At the DFT (LDA) level, MgRbCsSe2 in #115 shows an elastic constant C13 of 19.12 GPa, an elastic constant C33 of 45.80 GPa, an elastic constant C44 of 10.98 GPa, a Poisson's ratio (Hill average) of 0.326, a longitudinal speed of sound in a polycrystal of 3.237 km/s and a transverse speed of sound in a polycrystal of 1.643 km/s.
According to DFT-PBEsol, Sn2ZnNi in #164 has an elastic constant C13 of 52.24 GPa, an elastic constant C33 of 161.4 GPa, an elastic constant C44 of 47.01 GPa, a Poisson's ratio (Hill average) of 0.302, a longitudinal speed of sound in a polycrystal of 4.185 km/s and a transverse speed of sound in a polycrystal of 2.228 km/s.
According to DFT-PBEsol, PdAl in R-3m (on the lattice of AuAl) has an elastic constant C13 of 62.26 GPa, an elastic constant C33 of 209.6 GPa, an elastic constant C44 of 37.83 GPa, a Poisson's ratio (Hill average) of 0.333, a longitudinal speed of sound in a polycrystal of 4.126 km/s and a transverse speed of sound in a polycrystal of 2.065 km/s.
According to DFT (LDA), Co2TiZrAs2 in #115 has an elastic constant C13 of 116.6 GPa, an elastic constant C33 of 319.5 GPa, an elastic constant C44 of 92.65 GPa, a Poisson's ratio (Hill average) of 0.276, a longitudinal speed of sound in a polycrystal of 6.410 km/s and a transverse speed of sound in a polycrystal of 3.565 km/s.
At the DFT-PBEsol level, GaAgY2 in #123 shows an elastic constant C13 of 60.81 GPa, an elastic constant C33 of 109.0 GPa, an elastic constant C44 of 44.41 GPa, a Poisson's ratio (Hill average) of 0.297, a longitudinal speed of sound in a polycrystal of 4.258 km/s and a transverse speed of sound in a polycrystal of 2.288 km/s.
According to DFT-PBEsol, AlGa2ScO6 in #146 has an elastic constant C13 of 121.5 GPa, an elastic constant C33 of 312.8 GPa, an elastic constant C44 of 88.94 GPa, a Poisson's ratio (Hill average) of 0.302, a longitudinal speed of sound in a polycrystal of 8.050 km/s and a transverse speed of sound in a polycrystal of 4.289 km/s.
According to DFT (r2SCAN), AlIn5N6 in #157 has an elastic constant C13 of 94.91 GPa, an elastic constant C33 of 257.0 GPa, an elastic constant C44 of 58.87 GPa, a Poisson's ratio (Hill average) of 0.309, a Vickers hardness (empirical estimate) of 9.938 GPa and a longitudinal speed of sound in a polycrystal of 6.056 km/s.
At the DFT-PBEsol level, stishovite (silicon(IV) oxide) shows an elastic constant C13 of 178.2 GPa, an elastic constant C33 of 685.3 GPa, an elastic constant C44 of 233.9 GPa, a Poisson's ratio (Hill average) of 0.293 and a longitudinal speed of sound in a polycrystal of 10.54 km/s. Experimentally, SiO2 (P42/mnm) has a C13 of 203 GPa (stishovite (rutile structure), 298 K), a C33 of 776 GPa (stishovite (rutile structure), 298 K), a C44 of 252 GPa (stishovite (rutile structure), 298 K), a Poisson's ratio of 0.217 (stishovite) and a longitudinal speed of sound of 11.9 km/s (stishovite).
According to DFT-PBEsol, CsLaTe2 in R-3m has an elastic constant C13 of 18.59 GPa, an elastic constant C33 of 45.33 GPa, an elastic constant C44 of 17.39 GPa, a Poisson's ratio (Hill average) of 0.271, a longitudinal speed of sound in a polycrystal of 2.953 km/s and a transverse speed of sound in a polycrystal of 1.656 km/s.
At the DFT-PBE level, zirconium(III) nitride (ZrN) in #187 shows an elastic constant C13 of 78.83 GPa, an elastic constant C33 of 606.6 GPa and an elastic constant C44 of 67.86 GPa.
At the rVV10 level, Pb2SnI6 in P-3m1 shows an elastic constant C13 of 12.81 GPa, an elastic constant C33 of 23.95 GPa, an elastic constant C44 of 9.26 GPa and a Poisson's ratio (Hill average) of 0.301.
According to DFT-PBEsol, IrRuGeSi in #99 has an elastic constant C13 of 192.0 GPa, an elastic constant C33 of 318.8 GPa, an elastic constant C44 of 34.58 GPa, a Poisson's ratio (Hill average) of 0.382, a longitudinal speed of sound in a polycrystal of 5.144 km/s and a transverse speed of sound in a polycrystal of 2.250 km/s.
At the DFT (r2SCAN) level, hexagonal magnesium diboride shows an elastic constant C13 of 37.21 GPa, an elastic constant C33 of 275.5 GPa, an elastic constant C44 of 74.58 GPa, a Poisson's ratio (Hill average) of 0.175, a longitudinal speed of sound in a polycrystal of 11.01 km/s and a transverse speed of sound in a polycrystal of 6.913 km/s. Experiment gives it a Poisson's ratio of 0.183 (ceramic, resonant ultrasound spectroscopy).
At the DFT (r2SCAN) level, dhcp Al in P63/mmc shows an elastic constant C13 of 63.05 GPa, an elastic constant C33 of 137.4 GPa, an elastic constant C44 of 34.33 GPa, a Poisson's ratio (Hill average) of 0.314, a longitudinal speed of sound in a polycrystal of 7.156 km/s and a transverse speed of sound in a polycrystal of 3.723 km/s. As measured, Al (Fm-3m) has a transverse speed of sound of 3.13 km/s. As measured, Al (phase not stated) has a Poisson's ratio of 0.34 (polycrystal, 73 K, annealed) and a longitudinal speed of sound of 6.42 km/s (rolled, isotropic).
According to DFT-PBE, NbTaSi in #156 has an elastic constant C13 of 142.8 GPa, an elastic constant C33 of 258.6 GPa, an elastic constant C44 of 77.62 GPa, a Drude plasma energy (mean over directions) of 4.756 eV, a Drude plasma energy (in the basal plane) of 5.037 eV and a resistivity times mean free path, ρλ (in the basal plane) of 12.02 10⁻¹⁶ Ω m².
According to vdW-DF2, cadmium zirconate (CdZrO3) in #161 has an elastic constant C13 of 96.44 GPa, an elastic constant C33 of 178.6 GPa, an elastic constant C44 of 62.23 GPa, a Poisson's ratio (Hill average) of 0.309, a longitudinal speed of sound in a polycrystal of 6.195 km/s and a transverse speed of sound in a polycrystal of 3.259 km/s.
At the DFT-PBEsol level, cadmium(II) telluride (CdTe) in #194 shows an elastic constant C13 of 43.57 GPa, an elastic constant C33 of 91.64 GPa and an elastic constant C44 of 9.11 GPa.
According to DFT-PBEsol, AlGaP2 in #160 (same cell size and shape as GaAlAs2) has an elastic constant C13 of 13.58 GPa, an elastic constant C33 of 121.6 GPa, an elastic constant C44 of 40.25 GPa, a Poisson's ratio (Hill average) of 0.153, a longitudinal speed of sound in a polycrystal of 6.138 km/s and a transverse speed of sound in a polycrystal of 3.929 km/s.
According to PBE+D3(BJ), Ga4TeSe2S in P3m1 has an elastic constant C13 of 11.40 GPa, an elastic constant C33 of 35.33 GPa and an elastic constant C44 of 10.38 GPa.
At the DFT (r2SCAN) level, AlMg in #123 shows an elastic constant C13 of 40.69 GPa, an elastic constant C33 of 108.1 GPa, an elastic constant C44 of 37.54 GPa, a Poisson's ratio (Hill average) of 0.245, a longitudinal speed of sound in a polycrystal of 6.988 km/s and a transverse speed of sound in a polycrystal of 4.062 km/s.
At the DFT-PBEsol level, SrFI in #194 shows an elastic constant C13 of 19.67 GPa, an elastic constant C33 of 58.55 GPa, an elastic constant C44 of 20.99 GPa, a Poisson's ratio (Hill average) of 0.267, a longitudinal speed of sound in a polycrystal of 3.756 km/s and a transverse speed of sound in a polycrystal of 2.119 km/s.
According to WC, AlGaSb2 in #115 has an elastic constant C13 of 39.84 GPa, an elastic constant C33 of 81.37 GPa, an elastic constant C44 of 37.96 GPa, a Poisson's ratio (Hill average) of 0.265, a Vickers hardness (empirical estimate) of 4.538 GPa and a longitudinal speed of sound in a polycrystal of 4.379 km/s. Measurements on Al0.5Ga0.5Sb (alloy, F-43m) find a Knoop hardness of 335 kgf/mm², or 3.29 GPa (polycrystal).
According to DFT-PBE, PbIn in #166 has an elastic constant C13 of 29.32 GPa, an elastic constant C33 of 55.33 GPa, an elastic constant C44 of 7.47 GPa, a Poisson's ratio (Hill average) of 0.400, a longitudinal speed of sound in a polycrystal of 2.325 km/s and a transverse speed of sound in a polycrystal of 0.948 km/s.
According to DFT (LDA), wurtzite aluminium nitride has an elastic constant C13 of 103.0 GPa, an elastic constant C33 of 368.8 GPa, an elastic constant C44 of 119.3 GPa, a Poisson's ratio (Hill average) of 0.240, a Vickers hardness (empirical estimate) of 19.32 GPa and a longitudinal speed of sound in a polycrystal of 10.56 km/s. Experimentally, it has a C13 of 100 GPa (wurtzite, 300 K), a C33 of 395 GPa (wurtzite), a C44 of 125 GPa, a Poisson's ratio of 0.25 (ceramic, 298 K), a Vickers hardness of 1225 kgf/mm², or 12.01 GPa (approximate value) and a longitudinal speed of sound of 10.4 km/s.
At the DFT-PBE level, Al2GaSbAs2 in #119 shows an elastic constant C13 of 41.51 GPa, an elastic constant C33 of 91.19 GPa, an elastic constant C44 of 43.75 GPa, a Poisson's ratio (Hill average) of 0.248, a Vickers hardness (empirical estimate) of 5.297 GPa and a longitudinal speed of sound in a polycrystal of 4.966 km/s.
At the PBE+D3(BJ) level, GaInSe2 in #160 shows an elastic constant C13 of 12.00 GPa, an elastic constant C33 of 35.92 GPa and an elastic constant C44 of 11.07 GPa.
At the DFT-PBEsol level, MgZn3S3Te in P3m1 shows an elastic constant C13 of 39.21 GPa, an elastic constant C33 of 113.5 GPa and an elastic constant C44 of 21.36 GPa.
At the WC level, YIn2N3 in P-3m1 shows an elastic constant C13 of 94.86 GPa, an elastic constant C33 of 313.6 GPa, an elastic constant C44 of 85.08 GPa, a Poisson's ratio (Hill average) of 0.262, a longitudinal speed of sound in a polycrystal of 6.359 km/s and a transverse speed of sound in a polycrystal of 3.610 km/s.
At the DFT-PBE level, PbGe2C3 in #156 shows an elastic constant C13 of 41.37 GPa, an elastic constant C33 of 314.2 GPa, an elastic constant C44 of 87.90 GPa, a Poisson's ratio (Hill average) of 0.186, a longitudinal speed of sound in a polycrystal of 5.951 km/s and a transverse speed of sound in a polycrystal of 3.694 km/s.
According to DFT-PBEsol, AlInYN3 in #156 has an elastic constant C13 of 98.29 GPa, an elastic constant C33 of 381.3 GPa and an elastic constant C44 of 91.48 GPa.
According to PBE+D3(BJ), Al4Se3S in P3m1 has an elastic constant C13 of 9.75 GPa, an elastic constant C33 of 35.78 GPa and an elastic constant C44 of 9.02 GPa.
According to r²SCAN+D3(BJ), GaScYN3 in #156 has an elastic constant C13 of 100.0 GPa, an elastic constant C33 of 403.7 GPa, an elastic constant C44 of 89.98 GPa, a Poisson's ratio (Hill average) of 0.310, a longitudinal speed of sound in a polycrystal of 7.385 km/s and a transverse speed of sound in a polycrystal of 3.876 km/s.